LaFBr2 in P63/mmc / PBEsol+D3(BJ) (remark: doubtful: it relaxed to a cell whose proportions differ from the given one's by over 8%; without LO-TO splitting) / highest zone-center phonon: 340 cm⁻¹
W2Ru2CN in Imm2 / PBEsol / volume: 11.8 Å³ per atom
Zn3HfTi2N6 in C2/m / HSE06 / mean distance from the Zn site to its 6 nearest neighbours: 2.238 Å
MoCr8 in I4/mmm / PET-OMat-S (machine-learned potential) / elastic constant C44: 93.00 GPa / Poisson's ratio (Hill average): 0.270 / longitudinal speed of sound in a polycrystal: 6.765 km/s / transverse speed of sound in a polycrystal: 3.799 km/s / elastic Debye temperature: 548.4 K
AgIn2Sn2 in Fmm2 / r2SCAN / calculated band gap: 0.00 eV
Ce3CrN in Pm-3m, on the lattice of Ce3AlN / PBEsol / mean distance to the nearest neighbour: 2.593 Å / mean distance from the Cr site to its 12 nearest neighbours: 3.386 Å
MgCdZn2Se4 in P-42m / evGW0@r2SCAN / calculated smallest direct gap: 2.793 eV
NaO in P-6m2 / PBEsol / volume: 12.6 Å³ per atom; vs measured: NaO (P-62m): volume = 12.48 Å³/atom (diffraction)
ZnHfO3 in R3c / HSE06 (remark: without LO-TO splitting) / highest zone-center phonon: 763 cm⁻¹
SrH4O2BrCl in Cm / HSE06 / calculated smallest direct gap: 6.169 eV
HfFe5 in F-43m, at 5 GPa / HSE06 / volume: 13.4 Å³ per atom
Na2InGaSe4 in I-4, at 0.5 GPa / WC (remark: doubtful: it relaxed to a cell whose proportions differ from the given one's by over 8%) / volume: 27.4 Å³ per atom